Calculated properties

| crystal | space group | case | lab value | theory | remark | result |
|---|---|---|---|---|---|---|
| ordered Sn0.375Ge0.625 | P-4m2 | +1.5% biaxial strain in the (110) plane, other dimensions held | - | HISS | - | calculated band gap 0.00 eV |
| CrB-type scandium monosilicide | Cmcm | at 5 GPa | - | HSE06 | - | lowest ω_opt(Γ) (< 0 if imaginary) 202.2 1/cm |
| LaPdGe2Si | I4mm | - | - | HISS | - | cell volume per atom 19.3 Å³ per atom |
| Na2HgGeSSe3 | Cm | - | - | HSE06 | - | effective mass of electrons 0.18 m0 |
| KNa2N9 | C2/m | - | - | evGW0@r2SCAN | - | calculated band gap 7.61 eV |
| Sr2RhZn | R3m | - | - | HSE06 | - | cell volume per atom 33.0 Å³ per atom |
| sodium triniobate | C2/c | - | - | MACE-MPA-0 (machine-learned potential) | - | VRH shear modulus G 48.57 GPa; polycrystalline Young's modulus (Hill) 123.5 GPa; ν (Hill average) 0.272; longitudinal sound velocity v_l (polycrystalline) 5.798 km s⁻¹; S-wave velocity of the polycrystalline material 3.247 km s⁻¹; Debye temperature Θ_D from the average sound velocity 458.7 K |
| Na3Li2I5 | Imm2 | - | - | PBEsol | - | VRH shear modulus G 5.70 GPa; polycrystalline Young's modulus (Hill) 15.30 GPa; ν (Hill average) 0.342; longitudinal sound velocity v_l (polycrystalline) 2.559 km s⁻¹; S-wave velocity of the polycrystalline material 1.256 km s⁻¹ |
| Ti4RhPd | P4/mmm | - | - | HSE06 | - | formation energy from the elements -0.64 eV per atom |
| scheelite-type LuVO4 | I41/a | - | highest zone-centre phonon 830 cm⁻¹ (Raman) | SevenNet-l3i5 (machine-learned potential) | without LO-TO splitting | maximum zone-center phonon frequency (no LO-TO splitting) 802 1/cm |
| In5As4Sb | R3m | -0.75% uniaxial strain along [11-20] | - | HSE06 | - | cell volume per atom 29.7 Å³ per atom |
| RbSnAlF6 | P1 | - | - | PBEsol | doubtful | unit-cell edge length a 5.365 Å |